{"formula": "Li2TaNbO6", "sg": "R3, #146", "case": "+1.12% [11-20]/[0001] shear strain", "xc": "HSE06@PBE", "calculated lowest direct band-gap energy E_dir [eV]": 5.481}
{"formula": "ordered Sn0.125Si0.875C", "sg": "R3m, #160", "xc": "revTPSS", "calculated lowest direct band-gap energy E_dir [eV]": 2.087}
{"formula": "LiCuO", "sg": "Cmcm, #63", "xc": "hybrid DFT (HSE06)", "calculated lowest direct band-gap energy E_dir [eV]": 2.681}
{"formula": "W2Mo2SSe7", "sg": "Pm, #6", "case": "ε_biax = +1.5% in the (001) plane", "xc": "HSE06@PBE", "calculated lowest direct band-gap energy E_dir [eV]": 1.919}
{"formula": "antiferrodistortive strontium titanate", "measured": "band gap = 3.26 eV (perovskite, single crystal, 3 K, optical absorption)", "xc": "PBE0", "calculated lowest direct band-gap energy E_dir [eV]": 4.072}
{"formula": "ScNbO4", "sg": "Cmmm", "case": "+0.75% uniaxial strain along [100]", "measured": "unstrained ScNbO4 (monoclinic wolframite-type, P2/c): band gap = 4.8 eV (powder, UV-vis diffuse reflectance)", "xc": "PBE+rVV10L", "calculated lowest direct band-gap energy E_dir [eV]": 2.117}
{"formula": "Hf3ZrSe8", "sg": "Amm2", "xc": "HSE06@PBE", "calculated lowest direct band-gap energy E_dir [eV]": 1.088}
{"formula": "LaTeF", "sg": "P4/nmm, #129", "xc": "PBE+D3", "calculated lowest direct band-gap energy E_dir [eV]": 0.488}
{"formula": "HfSi4C5", "sg": "P3m1, #156", "xc": "GFN1-xTB (tight binding)", "calculated lowest direct band-gap energy E_dir [eV]": 1.376}
{"formula": "RbO4Cl", "sg": "F-43m, #216", "case": "ε_biax = +1.2% in the (001) plane", "xc": "PBE0@PBE", "calculated lowest direct band-gap energy E_dir [eV]": 7.751}
{"formula": "copper(I) bromide (CuBr)", "sg": "Pa-3, #205", "case": "at 4 GPa", "measured": "CuBr (F-43m) at ambient pressure: band gap = 3.07 eV (1.6 K)", "xc": "hybrid DFT (HSE06)", "calculated lowest direct band-gap energy E_dir [eV]": 1.860}
{"formula": "LiInPI", "sg": "R3m", "case": "at 1 GPa", "xc": "HSE06@PBE", "calculated lowest direct band-gap energy E_dir [eV]": 1.620}
{"formula": "LiF", "sg": "Fm-3m", "case": "at 6 GPa", "measured": "LiF (Fm-3m) at ambient pressure: optical gap = 12.61 eV (at an unstated temperature)", "xc": "DFT (PBEsol)", "calculated lowest direct band-gap energy E_dir [eV]": 9.707}
{"formula": "ordered W0.5Mo0.5Te2", "sg": "P-6m2, #187", "case": "ε_biax = +1.5% in the (0001) plane, all other strains zero", "xc": "optB88-vdW", "calculated lowest direct band-gap energy E_dir [eV]": 0.693}
{"formula": "SnSSe", "case": "two-dimensional crystal", "xc": "WC", "calculated lowest direct band-gap energy E_dir [eV]": 0.857}
{"formula": "ordered GeS0.125Se0.875", "sg": "Cm, #8", "case": "-2.25% strain along [010], no Poisson relaxation", "xc": "HSE06@PBE", "calculated lowest direct band-gap energy E_dir [eV]": 1.254}